{"formula": "Yb2CN2O2", "sg": "P-3m1, No. 164", "xc": "PBEsol+SOC", "remark": "4f levels left out", "calculated energy gap [eV]": 3.9}
{"formula": "MoO3", "sg": "Cmcm, No. 63", "case": "under uniaxial strain of +1% in the [010] direction, other dimensions fixed", "xc": "hybrid DFT (HSE06)", "calculated energy gap [eV]": 1.1, "experimental value": "unstrained MoO3 (Pnma): band gap = 2.8 eV (powder, diffuse reflectance)"}
{"formula": "Pb3GeO8", "sg": "P2", "case": "-4.5% biaxial strain in the (001) plane", "xc": "M06-2X", "calculated energy gap [eV]": 4.1}
{"formula": "ordered ZnSe0.5S0.5", "sg": "Pmc21, No. 26", "xc": "DSH", "calculated energy gap [eV]": 3.2}
{"formula": "CdSnO3", "sg": "R32, No. 155", "case": "R3 ordering, 75% unlike pairs", "xc": "DFT (LDA)", "calculated energy gap [eV]": 0.4, "experimental value": "CdSnO3 (perovskite): band gap = 3.0 eV"}
{"formula": "Zn6STe5", "sg": "P3m1, No. 156", "case": "+3% (10-10) biaxial strain", "xc": "evGW0@r²SCAN", "calculated energy gap [eV]": 1.5}
{"formula": "Hg2Pb4SeTe5", "sg": "P3m1", "xc": "HSEsol", "calculated energy gap [eV]": 0.5}
{"formula": "C6N4", "sg": "P21/c, No. 14", "xc": "DD-RSH-CAM", "calculated energy gap [eV]": 4.7}
{"formula": "Li5SbO5", "sg": "C2/m, No. 12", "xc": "DFT (r2SCAN)", "calculated energy gap [eV]": 3.9}
{"formula": "CsCl-type InLa", "case": "with the lattice vectors of MgLa", "xc": "optB88-vdW", "calculated energy gap [eV]": 0.0}
{"formula": "LaSn", "sg": "Pm-3m, No. 221", "xc": "DFT (r2SCAN)", "calculated energy gap [eV]": 0.0}
{"formula": "SrPdCl6", "sg": "R-3m, No. 166", "xc": "r²SCAN0", "calculated energy gap [eV]": 2.8}